DFT results

With r2SCAN, we obtain for N replacing O in YAuOSe (space group Cmme, No. 67) (1/8 substitution) a lattice parameter along the a axis of 5.664 Å, a lattice constant b of 5.596 Å, a unit cell dimension c of 9.582 Å, an average distance from the impurity site to the 4 nearest atoms of 2.216 Å and a change in cell volume per atom of 0.912 %.
With r2SCAN, we obtain for Ge replacing Al (site 4 of 4) in Ga4Al4AsSb7 (space group Cm, No. 8) (1/12 substitution) a lattice parameter along the a axis of 14.30 Å, a lattice constant b of 4.336 Å, a unit cell dimension c of 14.91 Å, an average distance from the impurity site to the 4 nearest atoms of 2.662 Å and a change in cell volume per atom of 0.524 %.
Calculations on Sn replacing Ge in Mg2YCu2Ge2 (space group R-3m, No. 166) (1/8 substitution) with r2SCAN yield a lattice parameter along the a axis of 4.250 Å, a unit cell dimension c of 24.38 Å, an average distance from the impurity site to the 3 nearest atoms of 2.550 Å and a change in cell volume per atom of 1.997 %.
Calculations on Nb substituting for Hf (5-fold site) in Hf3S4Te2 (space group C2/m) (1 in 9) with r2SCAN+D3(BJ) yield a lattice parameter along the a axis of 15.12 Å, a lattice constant b of 3.684 Å, a unit cell dimension c of 8.875 Å, an average distance from the impurity site to the 5 nearest atoms of 2.511 Å and a change in cell volume per atom of -1.538 %.
Calculations on Sn replacing Ti (site 2 of 2) in La4Ti3O12 (space group R-3, No. 148) (1/6 substitution) with HSE06 yield a lattice parameter along the a axis of 5.584 Å, a unit cell dimension c of 26.21 Å, an average distance from the impurity site to the 6 nearest atoms of 2.053 Å and a change in cell volume per atom of 1.579 %.
With r2SCAN, we obtain for Ti6CSb (space group R-3, No. 148) a lattice parameter along the a axis of 8.002 Å and a unit cell dimension c of 7.025 Å.
With r2SCAN+D3(BJ), we obtain for Sb replacing Sn (site 1 of 2) in HfZrSn2Se8 (space group P3m1, No. 156) (1/6 substitution) a lattice parameter along the a axis of 3.799 Å, a unit cell dimension c of 24.90 Å, an average distance from the impurity site to the 6 nearest atoms of 2.752 Å and a change in cell volume per atom of 0.329 %.
With HSE06, we obtain for Y2CN2O2 (space group P63/mmc, No. 194) a lattice parameter along the a axis of 3.706 Å and a unit cell dimension c of 16.32 Å.
With r2SCAN, we obtain for Sc replacing Y in YNiAl5 (space group P4/mmm, No. 123) (1/4 substitution) a lattice parameter along the a axis of 4.180 Å, a unit cell dimension c of 6.762 Å, an average distance from the impurity site to the 12 nearest atoms of 2.912 Å and a change in cell volume per atom of -1.577 %.
With r2SCAN, we obtain for Ta3N5 (space group Cmcm, No. 63) a lattice parameter along the a axis of 3.872 Å, a lattice constant b of 10.26 Å and a unit cell dimension c of 10.30 Å. In experiments on it, a = 3.893, b = 10.264, c = 10.264 Å (diffraction, on the paper's own axes).
Calculations on Al replacing Mg in MgNiAu6 (space group P4/mmm, No. 123) (1/4 substitution) with r2SCAN yield a lattice parameter along the a axis of 5.767 Å, a unit cell dimension c of 3.957 Å, an average distance from the impurity site to the 12 nearest atoms of 2.850 Å and a change in cell volume per atom of -0.360 %.
Calculations on CaY2HfP4 (space group P2/m, No. 10) with r2SCAN yield a lattice parameter along the a axis of 6.788 Å, a lattice constant b of 3.937 Å, a unit cell dimension c of 6.877 Å, a crystallographic density D_x of 4.972 g cm⁻³, a ⟨d_NN⟩ of 2.737 Å and a mean Hf–neighbor distance (6 nearest neighbors) of 2.698 Å.